According to r²SCAN+U, NiGeRuO5 [P-1] has a volume per atom of 9.9 Å3/atom.
At the r²SCAN+rVV10 level, FeTa2Te6 [C2/m] (non-spin-polarized) shows a volume per atom of 26.4 Å3/atom.
According to r²SCAN, MgInO2 [Pmmn] has a volume per atom of 14.5 Å3/atom.
According to HSE06, CdZn2Te3 [Cmc2_1] has a volume per atom of 31.0 Å3/atom.
At the r²SCAN level, BVO (BiVO4) [Ama2] shows a volume per atom of 12.7 Å3/atom. As measured, BiVO4 (Pbcn) has a volume of 13.51 Å³/atom (diffraction).
At the r²SCAN+rVV10 level, AuSn2SiAs3 [P-1] shows a volume per atom of 24.3 Å3/atom.
At the r²SCAN+rVV10 level, CuGaGe2P4 [I-4] (non-spin-polarized) shows a volume per atom of 19.2 Å3/atom.
According to r²SCAN, SrMoSiO6 [P2/c] (non-spin-polarized) has a volume per atom of 14.2 Å3/atom.
According to r²SCAN, LiMgTi3VN6 [C2] has a volume per atom of 9.3 Å3/atom.
At the r²SCAN level, Sc2NbO5 [P21/c] shows a volume per atom of 13.1 Å3/atom.
According to r²SCAN, quartz-type BPO4 [P3121] has a volume per atom of 9.6 Å3/atom. Experiment gives it a volume of 9.48 Å³/atom (diffraction).
According to r²SCAN+rVV10, copper selenite (CuSeO3) [P-1] has a volume per atom of 13.0 Å3/atom. Measurements on CuSeO3 (P21/c) find a volume of 13.36 Å³/atom (diffraction).
At the r²SCAN+rVV10 level, Cu4WSe5 [C2221] shows a volume per atom of 21.2 Å3/atom.
At the r²SCAN level, SrTiInSi2 [P4/mbm] shows a volume per atom of 20.6 Å3/atom.
According to r²SCAN+rVV10, CuAu2GeP2 [Pc] has a volume per atom of 18.2 Å3/atom.
At the r²SCAN level, Ba3Sb2P4 [P2_1/c] shows a volume per atom of 31.3 Å3/atom.
At the r²SCAN level, TiMn2Rh [P4mm] shows a volume per atom of 14.6 Å3/atom.
According to r²SCANh, Li27Mg6Mn5N22 [P1] has a volume per atom of 9.9 Å3/atom.
According to r²SCAN+rVV10, IrTaNbO7 [P1] has a volume per atom of 11.5 Å3/atom.
According to r²SCAN+U, RbMoO2 [R-3m] has a volume per atom of 14.8 Å3/atom.
According to r²SCAN+rVV10, Ga2Sn2O3 [P6_3/mmc] has a volume per atom of 15.7 Å3/atom.
At the r²SCAN+rVV10 level, CuAuSe2 [P42/mmc] (no spin) shows a volume per atom of 22.0 Å3/atom.
According to r²SCAN+rVV10, CrIr2O7 [C2/c] has a volume per atom of 10.1 Å3/atom.
According to r²SCAN+rVV10, Zn3HfS5 [P-6m2] has a volume per atom of 21.2 Å3/atom.